We ran DFT-PBEsol on CsPt2O4 [I41/a] and found that its formation energy is -0.79 eV/atom.
We ran DFT-r2SCAN on LuNb3O6 [R-3] and found that its formation energy is -2.85 eV/atom.
When NOI [Pnma] is calculated with HSE06+D3, the formation energy is 0.28 eV/atom.
When BaP2N4 [P-31m] is calculated with DFT-PBE, the formation energy is -0.82 eV/atom.
We ran DFT-r2SCAN on NpMoB4 [Pbam] and found that its formation energy is -0.57 eV/atom.
We ran r2SCAN+rVV10 on TaSCl3 [C2/m] and found that its formation energy is -1.44 eV/atom.
We ran DFT-r2SCAN on MgCuAs [P4mm] and found that its formation energy is -0.34 eV/atom.
When Ti2FeRhSb2 [R3m] is calculated with DFT-r2SCAN, the formation energy is -0.64 eV/atom.
We ran r2SCAN+D4 on Bi2Hg3Te6 [P31m] and found that its formation energy is -0.18 eV/atom.
We ran DFT-r2SCAN on Na5Ru2P2 [I4/mmm] and found that its formation energy is -0.43 eV/atom.
Experiment gives SiO2 (P3221) a formation enthalpy of -910.9 kJ/mol (298 K, Kubaschewski thermochemical tables). When α-quartz SiO2 [P3221] is calculated with r2SCAN+rVV10, the formation energy is -3.06 eV/atom.
We ran DFT-PBE on ErTmAu2 [Fm-3m] and found that its formation energy is -0.90 eV/atom.
When NaVWO6 [P-1] is calculated with DFT-r2SCAN, the formation energy is -2.41 eV/atom.
We ran r2SCAN+rVV10 on SrHgSnS4 [Ama2] and found that its formation energy is -1.01 eV/atom.
When Ni2MnF8 [P-1] is calculated with r2SCAN+rVV10, the formation energy is -2.40 eV/atom.
When Li2Rh4ZnGa [P4/mmm] is calculated with DFT-r2SCAN, the formation energy is -0.38 eV/atom.